DFT results

PdBr2, 2D slab by PBE (remark: without LO-TO splitting) -> highest Γ-point phonon frequency 157 cm^-1
ordered Mg0.5Zn0.5O (P3m1), +1% (0001) biaxial strain by GW (G₀W₀@PBE) -> calculated direct gap Eg,dir 3.538 eV; vs experiment: Mg0.5Zn0.5O (alloy, P63mc): band gap = 4.5 eV (film)